Simulation summary

According to PBEsol, alpha-iron has a volume of 10.8 Å³ per atom. In experiments on Fe (Im-3m), the volume is 11.84 Å³/atom (diffraction).

At the PBE level, trigonal Al2V3Ti3C4 (space group P-3m1) shows a density of states within about 0.4 eV of the Fermi level of 0.411 states/eV per atom.

At the rSCAN level, Ge2Ga2Se5 (space group P-3m1) shows a density of states within about 0.2 eV of the Fermi level of 0.143 states/eV per atom.

At the PBEsol level, cubic AlGaAu (space group F-43m) shows a lattice constant a of 6.022 Å, a density of 8.933 g/cm³, a mean distance to the nearest neighbour of 2.608 Å, a shortest distance from Ga to its first shell of neighbours of 2.608 Å and a longest distance from Ga to its first shell of neighbours of 2.608 Å.

According to PBEsol, orthorhombic Zn4PdPt3 (space group Pmm2) has a lattice constant a of 3.820 Å, a lattice constant b of 3.949 Å, a lattice constant c of 7.488 Å, a density of 14.01 g/cm³, a mean distance to the nearest neighbour of 2.615 Å and a shortest distance from Pd to its first shell of neighbours of 2.599 Å.

According to PBE, tetragonal Ba2FeNbO6 (barium iron niobate) (space group P4/mmm) has a net magnetic moment of 0.40 μB per atom.

According to PBE, InGaMgO4 (space group R3m) has a calculated band gap of 1.77 eV.

At the PBEsol level, γ-H2CdO2 (uniaxial ε_[100] = +2%, ε⊥ = 0) shows a mean distance to the nearest neighbour of 1.251 Å and a longest distance from O to its first shell of neighbours of 1.014 Å.

According to LDA, cubic SnCoAu2 (space group Fm-3m) has a formation energy of 0.21 eV per atom.

At the TPSS level, orthorhombic AlKSTe (space group Pmm2) (remark: doubtful: it includes the strain energy of another functional's geometry) shows a formation energy of -0.89 eV per atom.

At the PW91 level, hexagonal In2CuCo (space group P-6m2) (at p = 9 GPa) shows a density of states within about 0.2 eV of the Fermi level of 0.651 states/eV per atom.

At the PBEsol level, a sheet of ZnHgBr4 shows a hole mass (harmonic mean over directions) of 0.736 m_e.

At the r2SCAN level, half-Heusler BiMgLi shows a volume of 26.0 Å³ per atom.

At the r2SCAN level, rhombohedral BiSnSbSe4 (space group R3m) (-1% [0001] uniaxial strain) shows a volume of 27.2 Å³ per atom.

According to PBEsol, cubic MgOsYLu (space group F-43m) (+0.8% [110] uniaxial strain) has a density of 9.594 g/cm³, a mean distance to the nearest neighbour of 2.982 Å, a shortest distance from Os to its first shell of neighbours of 2.979 Å, a longest distance from Os to its first shell of neighbours of 3.013 Å and a mean transverse strain of -0.279 %.

At the LDA level, β-indium(III) sulfide ((001) biaxial strain, ε = -1%) shows a calculated band gap of 0.97 eV. Experiment gives unstrained In2S3 (I41/amd) a band gap of 2.12 eV (powder, optical characterisation).

According to PBE, a sheet of Mo3S4Te2 (+1.6% uniaxial strain along a shortest lattice vector, other dimensions held) has a calculated band gap of 1.36 eV.

At the PBE level, tetragonal MnNaK2F6 (space group I4/mmm) ((001) biaxial strain, ε = -2.4%) shows a largest spin moment on one atom of 3.593 μB, an energy relative to the unstrained cell of 6.121 meV/atom and a mean in-plane stress, positive in tension of -2.543 GPa.

According to r2SCAN+D4, monoclinic As2Te3 (arsenic tritelluride) (space group C2/m) has a volume of 29.4 Å³ per atom. In experiments on it, the volume is 28.47 Å³/atom (diffraction).

At the rSCAN level, InAlPAs (space group Pmm2) (+1.5% shear strain between [100] and [001]) shows a hole mass (harmonic mean over directions) of 0.228 m_e, an energy relative to the unstrained cell of 0.866 meV/atom and a shear stress of 0.769 GPa.

According to r2SCAN, monoclinic PbSi3C2Ge2 (space group Pm) has a formation energy of 0.37 eV per atom.

According to PBEsol, tetragonal Al2PSb (space group P-4m2) (+3.6% [110]/[001] shear strain) (remark: without LO-TO splitting) has a highest zone-center phonon frequency of 385 cm⁻¹.

According to PET-OMat-S (machine-learned potential), trigonal Cu2SSe (space group P3m1) ((0001) biaxial strain, ε = -0.75%) has a volume of 18.4 Å³ per atom.

At the PBEsol level, berlinite (AlPO4) (space group P3121) (remark: doubtful: it includes the strain energy of another functional's geometry) shows a formation energy of -2.72 eV per atom. Experimentally, it has a formation enthalpy of -1733.4 kJ/mol, or -2.9942 eV/atom (berlinite, 298.15 K).